{"formula": "Sn3BiTe4", "sg": "R-3m, no. 166", "xc": "r2SCAN", "lattice parameter a [Å]": 4.621, "lattice parameter c [Å]": 42.19, "ρ [g/cm^3]": 6.867, "avg. NN distance r_NN [Å]": 3.186, "separation of the closest pair of atoms [Å]": 3.173}
{"formula": "InGa4Al2P7", "sg": "R3m, no. 160", "case": "neutral P monovacancy (VP) (site 1 of 7), 42-atom supercell", "xc": "r2SCAN+D4", "remark": "doubtful", "net magnetic moment of the simulation cell (spin only) [Bohr magnetons]": 1}
{"formula": "CdHg4SSe4", "sg": "Imm2", "case": "(010) surface, 8.6 Å film", "xc": "HSE12s", "VBM depth below vacuum [eV]": 6.01}
{"formula": "Ti4AgZn", "sg": "P4/mmm, no. 123", "xc": "HSE06", "average DOS within approximately ±0.2 eV of the Fermi level [states/eV per atom]": 0.431}
{"formula": "BaCuCoF6", "sg": "C2, no. 5", "case": "(1 0 0) face, 8.4 Å thick", "xc": "PBEsol", "magnetization M [μ_B/atom]": 0.44}
{"formula": "Sc7Sn2Te2", "sg": "Imm2", "xc": "r2SCAN", "atomic volume [Å³/atom]": 24.2}
{"formula": "TaMo5", "sg": "P-3m1, no. 164", "case": "(11-20) face, 6.7 Å thick", "xc": "HSE06", "remark": "doubtful", "average DOS within approximately ±0.2 eV of the Fermi level [states/eV per atom]": 0.711}
{"formula": "Rh5Co8Ni3", "sg": "P3m1, no. 156", "case": "Pt atom occupying a Co lattice site (PtCo) (site 1 of 8), Pt doping level: 12.5%", "xc": "LDA (VWN)", "average DOS within approximately ±0.4 eV of the Fermi level [states/eV per atom]": 1.258, "spin polarization ratio near the Fermi energy [%]": -22.06, "net magnetic moment of the simulation cell (spin only) [Bohr magnetons]": 15.33, "largest on-site spin moment [Bohr magnetons]": 1.808}
{"formula": "Hg2ZnSeTe2", "sg": "Cm, no. 8", "xc": "r2SCAN", "remark": "doubtful: the gap is so narrow that the bands may be crossed or inverted", "calculated minimum direct band gap [eV]": 0.086}
{"formula": "Sc2CoSi2", "sg": "P4/mbm, no. 127", "case": "neutral Sc monovacancy (VSc), 30-atom supercell", "xc": "r2SCAN", "average nearest-neighbor outward relaxation at the defect site [Å]": -0.038, "largest displacement of a host atom [Å]": 0.190}
{"formula": "Ta2NiSi2", "sg": "C2/m, no. 12", "case": "(0 0 1) face, 8.0 Å thick", "xc": "r2SCAN+rVV10", "average DOS within approximately ±0.2 eV of the Fermi level [states/eV per atom]": 0.484}
{"formula": "Ag2HgSnS2Se2", "sg": "C2, no. 5", "case": "As atom occupying a S lattice site (AsS), sublattice concentration 1/8", "xc": "LDA", "remark": "doubtful: it includes the strain energy of another functional's geometry", "substitutional energy [eV]": 1.13}
{"formula": "Y4O", "sg": "Pm-3m", "case": "neutral Y vacancy (12-fold site), 35-atom cell, Y-rich", "xc": "PBEsol", "ΔE_f [eV]": 1.43}
{"formula": "K2MnF6", "sg": "Fm-3m", "xc": "r2SCAN+rVV10", "calculated largest spacing between adjacent energy levels near the Fermi level [eV]": 3.651, "calculated HOMO-LUMO energy gap ΔE_HL [eV]": 3.651}
{"formula": "Mo4Cr3", "sg": "P6/mmm, no. 191", "case": "neutral Mo monovacancy (VMo) (14-fold site), 28-atom supercell", "xc": "LDA", "average DOS within approximately ±0.4 eV of the Fermi level [states/eV per atom]": 1.048}
{"formula": "Ti3TaGe2Si6", "sg": "C222, no. 21", "case": "neutral Ge monovacancy (VGe), 24-atom supercell", "xc": "HSE06", "average DOS within approximately ±0.4 eV of the Fermi level [states/eV per atom]": 0.320}
{"formula": "HfMoAs", "sg": "P-62m, no. 189", "case": "(10-10) face, 12.2 Å thick", "xc": "r2SCAN+SOC", "average DOS within approximately ±0.2 eV of the Fermi level [states/eV per atom]": 0.539}
{"formula": "BaLa3", "case": "(11-20) film, about 11 Å thick", "xc": "HSE12s", "workfunction [eV]": 2.62}
{"formula": "YZrSe3", "sg": "P21/m, no. 11", "xc": "r2SCAN", "average DOS within approximately ±0.2 eV of the Fermi level [states/eV per atom]": 0.579}
{"formula": "SrAu4Sb", "sg": "F-43m, no. 216", "case": "neutral B interstitial (B(i)), 24-atom supercell", "xc": "r2SCAN", "average DOS within approximately ±0.4 eV of the Fermi level [states/eV per atom]": 0.287}
{"formula": "InAlBSb3", "sg": "Imm2, no. 44", "case": "neutral Sb-on-Al antisite (SbAl), pure-element reservoirs, 30-atom supercell", "xc": "r2SCAN", "ΔE_f [eV]": 2.15}
{"formula": "Ca3STe2", "sg": "P63/mmc", "case": "(10-10) surface, 7.3 Å film", "xc": "LDA", "remark": "doubtful: it includes the strain energy of another functional's geometry", "surface energy γ [J/m^2]": 0.87}
{"formula": "Ca2LaIn9", "sg": "P4/mmm, no. 123", "xc": "r2SCAN", "average DOS within approximately ±0.4 eV of the Fermi level [states/eV per atom]": 0.471}
{"formula": "Sc3Co2Pd", "sg": "P4/mmm, no. 123", "case": "neutral Sc-on-Co antisite (ScCo), 24-atom supercell", "xc": "r2SCAN", "average nearest-neighbor outward relaxation at the defect site [Å]": 0.121, "largest displacement of a host atom [Å]": 0.146}
{"formula": "Cd2ZnSSe2", "sg": "Pm, no. 6", "case": "neutral Cd monovacancy (VCd) (site 2 of 4), 48-atom supercell", "xc": "r2SCAN", "remark": "doubtful: the moment doesn't fit the electron count, so bands are partly filled on this k-mesh", "net magnetic moment of the simulation cell (spin only) [Bohr magnetons]": 1.226, "largest on-site spin moment [Bohr magnetons]": 0.205}
{"formula": "Cs2SnBr4I2", "sg": "I4/mmm", "case": "(100) surface, 7.9 Å film", "measured": "Cs2SnBr4I2 (alloy, Fm-3m): band gap 1.63 eV (film, from diffuse reflectance spectra)", "xc": "HSE06", "calculated VBM–CBM gap [eV]": 2.37}
{"formula": "Ti4CuAl3", "sg": "R3m, no. 160", "xc": "optB88-vdW", "remark": "doubtful: it includes the strain energy of another functional's geometry", "ΔE_f [eV/atom]": -0.12}
{"formula": "Ti3Cu2AgS8", "sg": "R-3m, no. 166", "xc": "r2SCAN", "average DOS within approximately ±0.4 eV of the Fermi level [states/eV per atom]": 0.369, "Voigt–Reuss–Hill shear modulus [GPa]": 25.82, "Young's modulus E in the Hill approximation [GPa]": 70.63, "C11 [GPa]": 144.6, "C12 [GPa]": 61.14, "C13 [GPa]": 62.45}
{"formula": "Cu9ZnGa2", "sg": "P4/mmm, no. 123", "case": "neutral H interstitial (H(i)), 48-atom supercell", "xc": "PBEsol", "average DOS within approximately ±0.4 eV of the Fermi level [states/eV per atom]": 0.280}
{"formula": "GaBNP", "case": "In atom occupying a Ga lattice site (InGa) in a sheet, sublattice concentration 1/8", "xc": "optPBE-vdW", "conduction band minimum below the vacuum level [eV]": 3.98}
{"formula": "LaTaO4", "sg": "Cmc21, no. 36", "case": "In atom occupying a Ta lattice site (InTa), sublattice concentration 1/4", "xc": "HSE06", "substitutional energy [eV]": 9.73}
{"formula": "TaFe2Sn", "sg": "Fm-3m, no. 225", "case": "neutral Fe monovacancy (VFe), pure-element reservoirs, 32-atom supercell", "xc": "PET-OMat-S (machine-learned potential)", "remark": "not the ground state", "ΔE_f [eV]": 0.31}